Simulation summary

When Ba2GaLuSe5 (Cmc21) is calculated with DFT-HSE06, the V/N is 29.4 Å^3/atom.

We ran r2SCAN+D4 on La7O8Te2 (I4/mmm) and found that its V/N is 23.1 Å^3/atom.

We ran DFT-r2SCAN on Ba4V2O8Te (C2/m) and found that its energy above the convex hull of competing phases is 70 meV/atom.

We ran DFT-r2SCAN on wurtzite magnesium telluride and found that its V/N is 33.8 Å^3/atom. Experiment gives MgTe (P63mc) a volume of 32.42 Å³/atom (diffraction).

We ran DFT-r2SCAN on Ag4Au4As (I4/mmm) and found that its magnetic moment is 0.00 μB per atom.

We ran DFT-r2SCAN on CSi3Ti3W2 (P63/mcm) (face: (0 0 1)) and found that its ⟨γ⟩_Wulff is 2.37 J/m2, its area fraction of the dominant facet family in the Wulff shape is 37 %, its flatness of the equilibrium crystal shape is 1, its Wulff shape elongation is 1.01, its sphericity of the Wulff shape is 0.96 and its formation energy ΔEf for a 5 nm crystallite is -0.429 eV atom⁻¹.

When hexagonal antiperovskite Ba3NSb is calculated with r2SCAN+rVV10, the V/N is 32.5 Å^3/atom.

We ran r2SCAN+rVV10 on Al16Li16S2Se37Zn8(1-10) (P1) (remark: may be polar) and found that its E_surf is 0.81 J/m2.

We ran DFT-r2SCAN on HfIn2Ru2 (I4/mmm) and found that its magnetic moment is 0.00 μB per atom.

We ran DFT-r2SCAN on magnesium metastannate (P21/c) and found that its calculated VBM–CBM gap is 3.19 eV. When MgSnO3 (phase not stated) is measured, the optical gap is 3.38 eV (film, direct allowed, spray-deposited from 1:1 Mg:Sn solution, annealed at 500 C, Tauc plot).

We ran r2SCAN+rVV10 on Br3Gd3KNO2 (Fmmm) and found that its max. atomic moment is 6.83 μ_B, its magnetization is 0.00 T and its energy of the lowest non-ferromagnetic order relative to the ferromagnetic state is -8 meV per magnetic atom.

We ran DFT-r2SCAN on AgClRu2S2 (I4/mmm) and found that its E_form is -0.50 eV atom⁻¹.